| Formula | Symmetry | Case | experiment | Theory | Remark | Result |
|---|---|---|---|---|---|---|
| AuAg8In2Sb | Amm2 | - | - | GGA-PBEsol | - | calculated band gap 0.00 eV |
| rock-salt rubidium chloride | Fm$\bar{3}$m | at 6 GPa | RbCl (Fm-3m) at ambient pressure: volume = 35.60 Å³/atom (diffraction) | SCAN | - | V/N 29.0 Å^3/atom |
| Mo3SnS8 | Pmm2 | - | - | PBE+D3(BJ) | - | V/N 18.5 Å^3/atom |
| CdZnSeTe | R3m | +1.2% biaxial strain in the (10-10) plane | - | Stillinger-Weber (force field) | - | energy difference ΔE with respect to the unstrained lattice 2.320 meV atom⁻¹; average of the two in-plane principal stresses (tension taken as positive) 1.088 GPa |
| KScHf$_2$O$_6$ | Amm2 | at 10 GPa | - | AM05 | - | reciprocal of the direction-averaged inverse hole effective mass 1.701 m0 |
| Mg$_2$SnSe$_6$S | - | 2D sheet | - | HSE06@PBE | doubtful | electron affinity 4.29 eV |
| W$_2$MoO$_9$ | Cmmm | +3% uniaxial strain along [001] | - | SevenNet-0 (machine-learned potential) | - | V/N 14.7 Å^3/atom |
| Ba$_3$SnO$_4$ | - | 2D sheet, +2% uniaxial strain along a shortest lattice vector | - | GGA-PBE | doubtful | IP 3.45 eV |
| SrMg$_2$N$_2$ | P$\bar{3}$m1 | - | - | GGA-PBE | - | bulk modulus 93 GPa |
| RhCu | P3m1 | - | - | GGA-PBE | doubtful: it includes the strain energy of another functional's geometry | formation energy 0.07 eV/atom |
| ZrSi$_5$N$_8$ | I$\bar{4}$ | +0.8% uniaxial strain along [100] | - | GGA-PBE | - | c-axis lattice parameter 6.657 Å; D$_{calc}$ 3.813 g/cm³; mean distance to the closest neighbouring atom 1.766 Å; shortest bond length from N to its first coordination sphere 1.710 Å; distance from nitrogen to the furthest atom in its first coordination sphere 1.827 Å; mean lateral strain ε$_{lat}$ -0.549 % |
| Pt$_2$Co$_2$GeSi$_3$ | Pm | - | - | revPBE | - | D(E) averaged from about 0.2 eV below to about 0.2 eV above E$_F$ 0.271 states/eV per atom |
| CaMgS$_2$ | R$\bar{3}$m | - | - | PET-OMAD-S+D3(BJ) (machine-learned potential) | - | V/N 19.0 Å^3/atom |
| IrInBi | F$\bar{4}$3m | - | - | DFT-LDA | - | V/N 22.3 Å^3/atom |
| ZnSn$_3$O$_4$ | P4mm | at 3 GPa | - | HSE06@PBE | - | calculated E$_g$^dir 2.235 eV |
| SiGeC$_4$N$_8$ | P$\bar{4}$3m | - | - | PET-OMAD-S (machine-learned potential) | - | V/N 22.2 Å^3/atom |
| RbSrLaTeO6 | F-43m | - | - | DFT-LDA | - | calculated band gap 3.79 eV |
| baddeleyite (zirconia) | - | +2% uniaxial strain along [001] | - | GGA-PBEsol | - | energy difference ΔE with respect to the unstrained lattice 2.500 meV atom⁻¹; uniaxial stress (tension positive) 3.915 GPa |
| CoV$_2$RuO$_6$ | R3 | -1% biaxial strain in the (0001) plane | - | MACE-MPA-0 (machine-learned potential) | - | energy difference ΔE with respect to the unstrained lattice 1.529 meV atom⁻¹; average of the two in-plane principal stresses (tension taken as positive) -2.355 GPa |
| TaNb$_3$P$_4$ | C2 | +2.25% uniaxial strain along [100] | - | r²SCAN | - | distance from niobium to the furthest atom in its first coordination sphere 2.587 Å; mean lateral strain ε$_{lat}$ -0.470 % |
| Ag$_2$TaNbO$_6$ | R3 | +0.8% biaxial strain in the (11-20) plane | - | GGA-PBEsol | - | V/N 12.1 Å^3/atom |
| LiLaPbP$_2$ | Pmmm | - | - | GGA-PBE | - | V/N 22.2 Å^3/atom |
| Sb2Te3 | - | sheet | - | DFT-LDA | - | electron affinity 4.22 eV |
| Zr$_2$CO | Imma | - | - | SevenNet-0 (machine-learned potential) | - | formation energy -1.71 eV/atom |